DFT results

Task: estimate the DFT-r2SCAN result for ScCrC2 (P63/mmc).
Answer: volume 10 Å³ per atom

Q: What does DFT-r2SCAN give for Cs₂ScTaTe₆ (cesium scandium tantalum telluride) (Fm3̄m)?
A: The volume is 36 Å³ per atom.

Task: estimate the DFT-PBE result for SrCr₂As₂ (strontium chromium arsenide) (I4/mmm).
Answer: volume 20 Å³ per atom

Task: estimate the r2SCAN+U result for MgCrTi₂O₆ (magnesium chromium titanium oxide) (P1).
Answer: volume 10 Å³ per atom

Task: estimate the DFT-r2SCAN result for cubic perovskite SrPdH₃.
Answer: volume 11 Å³ per atom

Task: estimate the DFT-PBE result for Na₂SrTiSe₄ (sodium strontium titanium selenide) (Fddd).
Answer: volume 28 Å³ per atom

Task: estimate the DFT-r2SCAN result for the Na-Pt-Hg compound Na₂PtHg (F4̄3m).
Answer: volume 20 Å³ per atom

Q: What does r2SCAN+rVV10 give for RhTi3Te5 (R3m)?
A: The volume is 24 Å³ per atom.

Q: What does DFT-r2SCAN give for Ba2UHfO6 (Fm-3m)?
A: The volume is 16 Å³ per atom.

Q: What does r2SCAN+rVV10 give for CsCuCl3 (P21/c)?
A: The volume is 28 Å³ per atom.
As measured, CsCuCl3 (P6122) has a volume of 26.94 Å³/atom (diffraction).

Q: What does DFT-r2SCAN give for the Ce-Ni-Ir compound CeNiIr₄ (R3m)?
A: The volume is 16 Å³ per atom.

Q: What does DFT-HSE06 give for Ba₂LaNbO₆ (barium lanthanum niobium oxide) (I4/m)?
A: The volume is 16 Å³ per atom.
In experiments on Ba2LaNbO6 (C2/m), the volume is 15.61 Å³/atom (300 K, diffraction).